Calculated properties

## WMoSi$_4$ in P2, #3, (100) biaxial strain, ε$_∥$ = +1.5%, ε$_⊥$ = 0
PBE0 results
remark: doubtful: the step to a band edge, which was taken from another method's bands, may not hold here
calculated energy gap: 1.04 eV

## BaS in F-43m
GW (G0W0@LDA) results
calculated energy gap: 4.03 eV
measured: BaS (rock salt, Fm-3m): band gap = 3.8 eV

## SnO2 in Fd-3m, on the lattice of TiO2
GGA-PBE results
calculated energy gap: 3.10 eV
measured: SnO2 (phase not stated): band gap = 3.5 eV (approximate value, undoped n-type)

## Na2H8AsPO10 in Pm, at 3 GPa
HSE06@PBE results
calculated energy gap: 6.59 eV

## SnSiO$_4$ in C2, #5
HSE06@PBE results
calculated energy gap: 4.82 eV

## Ba3NAs in Pm-3m
r²SCAN results
calculated energy gap: 0.22 eV

## gamma-GaSe
GW (G0W0@PBEsol) results
calculated energy gap: 1.68 eV
measured: band gap = 2.1 eV (Photoluminescence)

## Cu$_2$BiSb in P$\bar{6}$m2, #187, (0001) biaxial strain, ε = -2%
BLYP results
calculated energy gap: 0.00 eV

## CoNiSi$_4$ in C2/m, #12, (001) biaxial strain, ε$_∥$ = -2.4%, ε$_⊥$ = 0
GGA-PBEsol results
calculated energy gap: 0.00 eV

## HfPdSi in Pnma, #62, at 10 GPa
DFT-LDA results
calculated energy gap: 0.00 eV

## In3Al3AsSb5 in Pmm2, +2% biaxial strain in the (001) plane
GGA-PBEsol results
calculated energy gap: 0.34 eV

## GeSiO$_4$ in Cmmm, #65
HSEsol results
calculated energy gap: 5.05 eV

## zinc-blende CdS in F-43m, -3% biaxial strain in the (001) plane
GW (G0W0@PBE) results
calculated energy gap: 1.90 eV
measured: unstrained CdS (F-43m): band gap = 2.5 eV

## GeSi$_2$N$_4$ in P2$_1$/m, #11
HSE06@PBE results
calculated energy gap: 5.22 eV

## TiHfO4 in Cmmm, on the lattice of SnHfO4
GGA-PBEsol results
calculated energy gap: 1.90 eV
measured: TiHfO4 (orthorhombic, Pbcn): optical gap = 3.42 eV (film, as deposited, indirect allowed transition, XPS Hf:Ti 0.48:0.52, optical absorption)

## LaYAl$_2$O$_6$ in Imm2, #44, shear strain of +5.4% between the [001] and [100] directions
GGA-PBEsol results
remark: doubtful
calculated energy gap: 4.06 eV

## MoReS3Se in P3m1, -0.5% biaxial strain in the (0001) plane
PBE+D3(BJ) results
calculated energy gap: 0.00 eV

## LiYSeTe in P3m1, #156
AM05 results
calculated energy gap: 0.99 eV

## t-ZrO$_2$, (001) biaxial strain, ε = +2.4%
GGA-PBE results
calculated energy gap: 3.56 eV
measured: unstrained ZrO2 (tetragonal, P42/nmc): band gap = 5.8 eV

## zincblende BP, (001) biaxial strain, ε = +2.25%
GW (G0W0@PBEsol) results
calculated energy gap: 1.50 eV
measured: unstrained BP (adamantine, F-43m): band gap = 2.0 eV (300 K)

## ZnNi$_2$O$_4$ spinel, (111) biaxial strain, ε = +1%
GGA-PBEsol results
calculated energy gap: 0.00 eV

## GaAlNP in Pmm2, +1% biaxial strain in the (001) plane
WC results
calculated energy gap: 0.00 eV

## Nb$_4$AsP$_3$ in C2, #5, (001) biaxial strain, ε = +1.6%
GGA-PBEsol results
calculated energy gap: 0.00 eV

## SiC in P3m1, #156, at 4.5 GPa
RPBE results
calculated energy gap: 1.76 eV
measured: SiC (8H, P63mc) at ambient pressure: band gap = 2.86 eV (indirect, exciton gap)